Computed values

When MgO (Fm-3m) is measured, the volume is 9.34 Å³/atom (296 K, diffraction). According to PET-OMAD-S (machine-learned potential), MgO (space group Pm-3n) has a cell volume per atom of 14.6 Å³ per atom. At the TM level, Co₂HfSi₂ (space group #139) (-0.75% (100) biaxial strain) shows a calculated VBM–CBM gap of 0.00 eV. According to MACE-MPA-0 (machine-learned potential), Cd₄HgZnTe₆ (space group #156) (remark: without LO-TO splitting) has a highest-frequency Γ mode without LO–TO splitting of 160 1/cm. According to rVV10, Hf2ZrTiS4Se4 (space group C2/m) has a cell volume per atom of 23.6 Å³ per atom. At the r²SCAN level, Na₄AuIBrCl (space group #10) (uniaxial [001] strain of -0.8%) shows a cell volume per atom of 27.0 Å³ per atom. According to PET-MAD-S 1.6 (machine-learned potential), Ta₂Zr₂GeSi (space group #99) has a ΔHf of -0.32 eV per atom. At the HSE level, MgCdSn2Sb4 (space group I-4) shows a me* of 0.04 m_0. As measured, HfO2 (orthorhombic ferroelectric, Pca21) has a static permittivity of 30 (approximate value, polycrystalline film). At the GGA-PBEsol level, HfO2 (space group Pca21) (+3.6% shear strain between [100] and [010]) shows a static dielectric constant of 22.6.